Computed values

- NaYF4 (R-3m), (11-20) facet, 3.8 Å thick film: DFT-PBE calculated smallest direct gap 6.486 eV
- LiAgTe (F-43m), (110) facet, 9.2 Å thick film: HSE06@PBE calculated smallest direct gap 2.011 eV
- ZrSiC2 (P3m1): DFT-PBE calculated smallest direct gap 0.765 eV
- Sr2PbO4-type Cd2SnO4, (010) facet, 9.9 Å thick film: DFT-PBE calculated smallest direct gap 0.677 eV
- Li2Te, (111)-oriented slab, t ≈ 11 Å, outermost Li atoms replaced with In: DFT (LDA) calculated smallest direct gap 1.845 eV
- HfTiO4 (Pmn2_1), (100) facet, 3.9 Å thick film: hybrid DFT (HSE06) calculated smallest direct gap 5.911 eV
- In2SeS (Cm), sheet, 2 layers: HSE06@PBE calculated smallest direct gap 1.883 eV
- Mg2HgZnO4 (Amm2), (010) facet, 12.0 Å thick film: r2SCAN+rVV10 calculated smallest direct gap 0.897 eV
- Sn2SSe3 (P2_1/m): PBEsol+D3(BJ) calculated smallest direct gap 0.747 eV
- WSSe (P-3m1), freestanding sheet, layer number N = 1: DFT (r2SCAN) calculated smallest direct gap 1.936 eV; vs lab value: WSSe (alloy, P63/mmc): optical gap 1.77 eV (1 layer, micro-photoluminescence peak)
- Sn3S2Se4 (Cm), freestanding sheet, layer number N = 1: PBEsol+D3 calculated smallest direct gap 0.784 eV
- PbZrBr6 (P312), freestanding sheet, layer number N = 1: HSE06@PBE calculated smallest direct gap 4.030 eV
- SnGeSTe (R3m), (11-20) facet, 8.3 Å thick film: r2SCAN+rVV10 calculated smallest direct gap 0.896 eV
- α-SnO (P4/nmm), freestanding sheet, 3L: r2SCAN+rVV10 calculated smallest direct gap 2.182 eV; vs lab value: bulk SnO (P4/nmm): smallest direct gap 2.5 eV
- Na2HCl, (11-20)-oriented slab, ~7 Å thick ({110} of the parent cubic lattice): HSEsol calculated smallest direct gap 4.273 eV
- ScInO3 (R3c): HSE03 calculated smallest direct gap 4.200 eV
- YAlO3 (R-3c), (11-20) surface, 7.9 Å film: HSE06@PBE calculated smallest direct gap 5.659 eV
- ScAlN2 (C2/m), (010) facet, 7.6 Å thick film: DFT-PBEsol calculated smallest direct gap 0.781 eV
- In2GaAl2P5 (R3m): HSE06+D3(BJ) calculated smallest direct gap 2.016 eV
- InAl2P2As (P3m1), (11-20) facet, 6.0 Å thick film: HSE06@PBE calculated smallest direct gap 1.152 eV
- InGa4P5 (R3m), (11-20) surface, 7.8 Å film: DFT (LDA) calculated smallest direct gap 1.569 eV
- WMoSe4 (Pm): HSE06@PBE calculated smallest direct gap 1.717 eV; vs lab value: WMoSe4 (alloy, P63/mmc): smallest direct gap 1.6 eV (80 K, reflectance)
- ZnS, (110) film, about 10 Å thick: HSE06+D3(BJ) calculated smallest direct gap 3.661 eV
- B1 NaF, (001) facet, 11.7 Å thick film: HSE06@PBE calculated smallest direct gap 7.684 eV; vs lab value: bulk NaF (Fm-3m): band gap 11.5 eV (approximate)